Ag1 Br1 C1 O1 (Pmn21, #31)
functional: SOGGA11-X
computed direct gap Eg,dir: 6.250 eV

A-type lanthanum oxide, uniaxial strain ε = -1% along [1-100]
functional: PBEsol
computed direct gap Eg,dir: 3.884 eV
observed: La2O3 (C-form, Ia-3): optical gap 5.6 eV (film, onset of strong absorption, UV absorption edge)

lithium thiogallate (LiGaS2) (I-42d, #122)
functional: GW (G₀W₀@r2SCAN)
computed direct gap Eg,dir: 4.884 eV
observed: LiGaS2 (Pna21): band gap 3.93 eV (300 K, optical absorption)

Hg3Cd3SeTe5 (P3m1)
functional: HSE12
computed direct gap Eg,dir: 0.435 eV

Cl2 S1 Sr2 (P-3m1, #164)
functional: HSE06+D3(BJ)
computed direct gap Eg,dir: 5.118 eV

beryllium sulfide (BeS) (P42/mnm, #136)
functional: LDA
computed direct gap Eg,dir: 3.737 eV

lanthanum fluorosulfide (LaSF) (R-3m, #166)
functional: LC-ωPBE
computed direct gap Eg,dir: 9.281 eV
observed: LaSF (P4/nmm): band gap 2.8 eV (optical absorption edge)

S7 Se1 Sn4 (R3m, #160), at 4.5 GPa
functional: HSE06
computed direct gap Eg,dir: 1.652 eV

Cd1 Sn1 Te4 Zn2 (I-4, #82)
functional: GW (G₀W₀@PBEsol)
computed direct gap Eg,dir: 1.769 eV

LiScC (F-43m), -1% uniaxial strain along [111]
functional: PBEsol
computed direct gap Eg,dir: 0.899 eV

w-boron arsenide, at 4 GPa
functional: r2SCAN-L
computed direct gap Eg,dir: 2.390 eV
observed: BAs (F-43m) at ambient pressure: smallest direct gap 4.12 eV (298 K, ellipsometry)

Cs2 Hg1 Se4 Si1 (I-4, #82)
functional: SCAN
computed direct gap Eg,dir: 1.899 eV

Ca2 Ge1 Se4 Sn1 (P2/m, #10), -2.25% biaxial strain parallel to (001), zero out-of-plane strain
functional: DD-PBE0
computed direct gap Eg,dir: 1.450 eV

Cd1 O3 Sr2 (Immm, #71)
functional: GW (G₀W₀@r2SCAN)
computed direct gap Eg,dir: 3.569 eV

Ga5PAs4 (I-4)
functional: PBEsol
computed direct gap Eg,dir: 0.691 eV
observed: GaP0.2As0.8 (alloy, F-43m): band gap 1.67 eV (polycrystal, 1e+17 carriers per cm³, 300 K, direct, electroreflectance)

Ba2SrO3 (Cmcm)
functional: DD-RSH-CAM
computed direct gap Eg,dir: 5.387 eV

Au1 La1 O2 (R-3m, #166), using the AgLaO2 cell parameters
functional: HSE06
computed direct gap Eg,dir: 3.996 eV

Sr6SnPbNF (F-43m)
functional: evGW0@r2SCAN
computed direct gap Eg,dir: 0.540 eV

Ag1 Cu1 In2 Se2 Te2 (P1, #1)
functional: HSE06
computed direct gap Eg,dir: 0.833 eV

KNa2POS3 (Cm)
functional: revM06
computed direct gap Eg,dir: 5.940 eV

Ce1 O4 Sn1 (P4/mmm, #123), -3% (001) biaxial strain
functional: HSE06
computed direct gap Eg,dir: 2.737 eV
E(ε) − E(0): 35.41 meV per atom
mean biaxial stress (tension positive): -16.41 GPa

calcite-type gallium borate, uniaxial strain ε = +0.8% along [0001]
functional: HSE06@PBE
computed direct gap Eg,dir: 5.980 eV

Br6 In1 K2 Tl3 (C2, #5)
functional: optB88-vdW
computed direct gap Eg,dir: 2.591 eV

Ba1 Ca2 O1 Sb2 Sr1 (I4mm, #107)
functional: RS-DDH
computed direct gap Eg,dir: 1.339 eV